- CsLa3CCl6 [C2/m]: r2SCAN+rVV10 shifted to the HSE06 gap calculated onset above band gap 0.16 eV, onset of direct absorption at 10 per μm 1.01 eV, direct absorption at 589 nm 2.2 per μm, efficiency of an ideal solar cell 0.5 μm thick by direct absorption 19.4 %
- tetragonal In1 Pd4 Sn1 Zn2 [P4/mmm, no. 123]: DFT (r2SCAN) bulk modulus 146 GPa
- Hf2Zr3Rh [Cmmm]: DFT (r2SCAN) field gradient Vzz (Hf) 12.7 ×10²¹ V/m², field gradient's asymmetry (Hf) 0.11, quadrupole coupling size (Hf) 1035 MHz, highest NQR line (Hf) 222 MHz, field gradient Vzz (Rh) -6.82 ×10²¹ V/m², field gradient's asymmetry (Rh) 0.25
- cubic Cd6 O8 Ti1 [Fm-3m, no. 225]: DFT (r2SCAN) nearest neighbours (Ti–O) 1.99 Å, nearest neighbours (Cd–O) 2.33 Å
- Na2Pt3O8 [C2/m]: DFT (r2SCAN) net moment 0.15 μB per atom
- orthorhombic Ca1 Mn1 O1 S1 [Cmc21, no. 36]: DFT (r2SCAN) distance to the next valence band of its spin 0.00 eV
- monoclinic Mg1 N1 Sc3 [Pm, no. 6]: DFT (r2SCAN) magnetisation 0.018 T, spin polarisation at Fermi level -21 %
- monoclinic C6H5NO4S [P21/c, no. 14]: r2SCAN+rVV10 electron density of states mass 7.7 m_e, effective density of conduction states at 300 K 5.4e+20 per cm³, distance to the next conduction band 0.00 eV, hole mass 2.5 m_e, hole density of states mass 4.6 m_e, effective density of valence states at 300 K 2.5e+20 per cm³
- CdZnTe2 [P-4m2]: r2SCAN+rVV10 distance to the next valence band 0.00 eV
- orthorhombic dibarium silicide [Pnma, no. 62]: DFT (r2SCAN) electrons per atom (filled shells, Ba 5p) 6.0, band centre from the valence band top (filled shells, Ba 5p) -14.03 eV, electrons per atom (filled shells, Si 3p) 4.3, band centre from the valence band top (filled shells, Si 3p) -0.90 eV
- ZrTi4Co [C2/m]: DFT (r2SCAN) net moment 0.00 μB per atom
- NbV6Mo2 [C2/m]: DFT (r2SCAN) hydrostatic bulk modulus 188 GPa
- triclinic Ce1 Ni1 Pa1 S4 [P-1, no. 2]: DFT (r2SCAN) nearest neighbours (Ni–S) 2.18 Å, nearest neighbours (Pa–S) 2.66 Å, nearest neighbours (Ce–S) 2.80 Å
- monoclinic Cd6 Sb12 Sr11 [C2/m, no. 12]: r2SCAN+rVV10 energy of formation -0.99 eV per atom
- orthorhombic B2 Nb1 O6 Rb1 [Pmn21, no. 31]: DFT (r2SCAN) elastic constant (C44) 13.9 GPa, elastic constant (C55) 69.5 GPa, elastic constant (C66) 9.1 GPa
- triclinic C17H15N2O3P [P-1, no. 2]: r2SCAN+rVV10 mean Bader basin volume (C) 11.1 Å³, mean Bader basin volume (H) 5.8 Å³, mean Bader basin volume (P) 4.4 Å³, mean Bader basin volume (O) 17.2 Å³, mean Bader basin volume (N) 13.2 Å³
- tetragonal silver chromate [I-42m, no. 121]: DFT (r2SCAN) energy of formation -1.12 eV per atom [measured: Ag2CrO4 (Pnma): formation enthalpy = -731.5 kJ/mol (298 K, Barin's thermochemical tables)]
- YAu5 [P-62m]: DFT (r2SCAN) interband ε2 (3 eV) 11, interband ε2 (5 eV) 7.2
- C12H18N2S4 [P21/c]: r2SCAN+rVV10 energy above hull 178 meV/atom, cohesive energy 4.38 eV/atom, density 1.50 g/cm³
- CaScAu2Ga2 [P-3m1]: DFT (r2SCAN) electrons per atom (filled shells, Sc 3d) 1.9, band centre from the Fermi level (filled shells, Sc 3d) -2.26 eV, electrons per atom (filled shells, Au 5d) 9.6, band centre from the Fermi level (filled shells, Au 5d) -5.14 eV, electrons per atom (filled shells, Ga 4s) 1.4, band centre from the Fermi level (filled shells, Ga 4s) -6.52 eV
- rhombohedral Ac2 Br2 Pb1 [R-3m, no. 166]: r2SCAN+rVV10 electron density of states mass 1.1 m_e, effective density of conduction states at 300 K 3.1e+19 per cm³, distance to the next conduction band 1.60 eV, hole mass 1.4 m_e, hole density of states mass 3.0 m_e, effective density of valence states at 300 K 1.3e+20 per cm³
- monoclinic Ca3 Mg1 Ni2 [C2/m, no. 12]: r2SCAN+rVV10 mean Bader basin volume (Ca) 23.7 Å³, mean Bader basin volume (Mg) 17.4 Å³, mean Bader basin volume (Ni) 35.7 Å³
- Ca3Ni2As4 [C2/m]: DFT (r2SCAN) mean Bader charge (Ca) 1.42 e, mean Bader charge (Ni) -0.36 e, mean Bader charge (As) -0.89 e
- orthorhombic In1 Pd6 Sc5 [Immm, no. 71]: DFT (r2SCAN) field gradient Vzz (In) 2.18 ×10²¹ V/m², field gradient's asymmetry (In) 0.72, quadrupole coupling size (In) 40.7 MHz, highest NQR line (In) 6.49 MHz